RbLi2AsCl6 (space group R-3, rhombohedral) was studied in r²SCAN, where its formation energy equals -1.59 eV per atom. Within PBEsol+D3(BJ), C4H4I2HgN2 (space group C2/c) is found to have a calculated smallest direct gap of 1.420 eV. SmSF (space group P4/nmm, tetragonal) was studied in PBEsol, where its lattice constant a equals 3.853 Å, its lattice constant c equals 6.832 Å, its density equals 6.597 g/cm³, its mean distance to the nearest neighbour equals 2.595 Å, its shortest distance from Sm to its first shell of neighbours equals 2.470 Å and its longest distance from Sm to its first shell of neighbours equals 2.470 Å. In the lab, it shows a = 3.87, c = 6.88 Å (PbFCl type, X-ray powder diffraction) and a density of 6.49 g/cm³ (tetragonal PbFCl type, X-ray density). Within PET-OMat-S (machine-learned potential), the W-Rh-Ni compound WRhNi2 (space group P4/mmm, tetragonal) (with the lattice vectors of TaRhNi2) is found to have a shear modulus (Hill average) of 72.62 GPa, a Young's modulus (Hill average) of 196.6 GPa, an elastic constant C11 of 311.4 GPa, an elastic constant C12 of 208.9 GPa, an elastic constant C13 of 178.1 GPa and an elastic constant C33 of 270.7 GPa. the Ti-Mo compound TiMo4 (space group C2/m, monoclinic) (+3% biaxial strain in (010), no Poisson relaxation) was studied in r²SCAN, where its calculated band gap equals 0.00 eV. lanthanum palladium silicide (LaPd4Si) (space group Cmmm, orthorhombic) was studied in PBEsol, where its calculated band gap equals 0.00 eV. Within HSE06, ordered In0.8Al0.2P0.8Sb0.2 (space group Imm2, orthorhombic) (at 2 gigapascals) is found to have a calculated smallest direct gap of 1.175 eV and a median energy of the optical transitions of 4.759 eV. ordered PbS0.75Te0.25 (space group C2/m, monoclinic) (ε_[100] = +1.5%, uniaxial) was studied in revM06, where its calculated smallest direct gap equals 2.261 eV. Within HSE12, the Fe-Co-Pt-Ni compound Fe2Co3Pt2Ni (space group I-4m2, tetragonal) is found to have a calculated band gap of 0.00 eV. Within r²SCAN, lutetium scandium niobium silicide (LuScNb2Si2) (space group Ima2, orthorhombic) is found to have a formation energy of -0.69 eV per atom. Within PBEsol, lithium niobium sulfide (LiNbS3) (space group R-3, rhombohedral) is found to have a lowest optical phonon at the zone centre (negative if imaginary) of 98.71 cm⁻¹. Within WC, CrTe2F (space group R-3m) is found to have a net magnetic moment of 0.67 μB per atom. Within PBEsol+U, LaCuOS (space group P4/nmm) is found to have a hole mass (harmonic mean over directions) of 0.670 m_e. Hg2SO4 (mercurous sulfate) (space group P2/c, monoclinic) (ε_[010] = -1.6%, uniaxial) was studied in HSE06@PBE, where its calculated smallest direct gap equals 4.069 eV. Within PBEsol+DMFT, Co6CAs2 (space group P-31m) (at 10 GPa) is found to have a largest lasting moment of a d shell in the paramagnet of 0.328 μB, a largest instantaneous moment of a d shell of 1.452 μB and a mass enhancement of the quasiparticles of 1.669. Within WC, B2 MnPd (space group Pm-3m) (remark: not the ground state) is found to have a density of states within about 0.2 eV of the Fermi level of 0.581 states/eV per atom, a spin polarisation near the Fermi level of -54.40 %, a largest spin moment on one atom of 3.781 μB, a magnetocrystalline anisotropy (positive for an easy axis) of 0.000 meV/atom, a magnetocrystalline anisotropy per volume (positive for an easy axis) of 0.000 MJ/m³ and an orbital moment of the most magnetic element of 0.016 μB. In experiments on MnPd (P4/mmm), the ordered moment is 4.4 μB (for Mn, neutron diffraction). Within r2SCAN0, LiCuZnHfS4 (space group P222, orthorhombic) (ε_[010] = +2%, uniaxial) is found to have a calculated smallest direct gap of 3.636 eV. the Pd-Ni-Sn compound PdNiSn6 (space group P-1, triclinic) was studied in PBEsol (remark: without LO-TO splitting), where its highest zone-center phonon frequency equals 238 cm⁻¹. Within r²SCAN, the Ti-Nb-Fe-Ru compound Ti6Nb3FeRu2 (space group Cmmm, orthorhombic) (ε_[100] = -1.5%, uniaxial) is found to have a density of states within about 0.4 eV of the Fermi level of 0.793 states/eV per atom, an energy relative to the unstrained cell of 0.928 meV/atom and a uniaxial stress, positive in tension of -1.377 GPa. Within r2SCAN-L, BaSrRhPb (space group R3m) is found to have a density of states within about 0.2 eV of the Fermi level of 1.062 states/eV per atom. Within HSE06, mercury lead telluride (HgPbTe2) (space group P-4m2, tetragonal) is found to have a mean electron effective mass of 0.19 electron masses. Within HSE06, Cr4AuGeC2 (space group P-6m2) is found to have a bulk modulus of 223 GPa. Ba3CaAg4Se2Te2F4 (space group I4mm) (+1.6% biaxial strain in the (001) plane) was studied in HSE06, where its calculated band gap equals 1.92 eV. OF2 (space group Pnma) (at 4 GPa) was studied in rev-vdW-DF2, where its volume equals 11.2 Å³ per atom. SrAg2GeS2Se2 (space group P1) (-1% biaxial strain in the (010) plane) was studied in GW (G₀W₀@HSE06), where its calculated band gap equals 1.39 eV. Within PBEsol, YAP (yttrium orthoaluminate) is found to have a volume of 10.2 Å³ per atom. In experiments on YAlO3 (P63/mmc), the volume is 12.34 Å³/atom (diffraction). Within SG4, the Ru-Ag-Ga compound Ru4AgGa5 (space group P4/mmm, tetragonal) is found to have a density of states within about 0.2 eV of the Fermi level of 0.611 states/eV per atom. Within HISS, Zr4HfAlN6 (space group C2/m) (-0.5% biaxial strain in the (001) plane) is found to have a volume of 12.6 Å³ per atom. Within BLYP, CsBrF2 (space group P6_3/mmc, hexagonal) is found to have a mean electron effective mass of 1.25 electron masses. Within HSE06, Ni2W2Si3Ge (space group P4mm) is found to have a density of states within about 0.2 eV of the Fermi level of 0.486 states/eV per atom. EuCa6 (space group R-3) was studied in PET-OMat-S (machine-learned potential), where its elastic constant C11 equals 29.05 GPa, its elastic constant C12 equals 10.20 GPa, its elastic constant C13 equals 5.13 GPa, its elastic constant C33 equals 34.45 GPa and its elastic constant C44 equals 4.27 GPa. Within mBEEF, CO2 (space group R-3c) (at 1 GPa) is found to have a calculated smallest direct gap of 7.489 eV.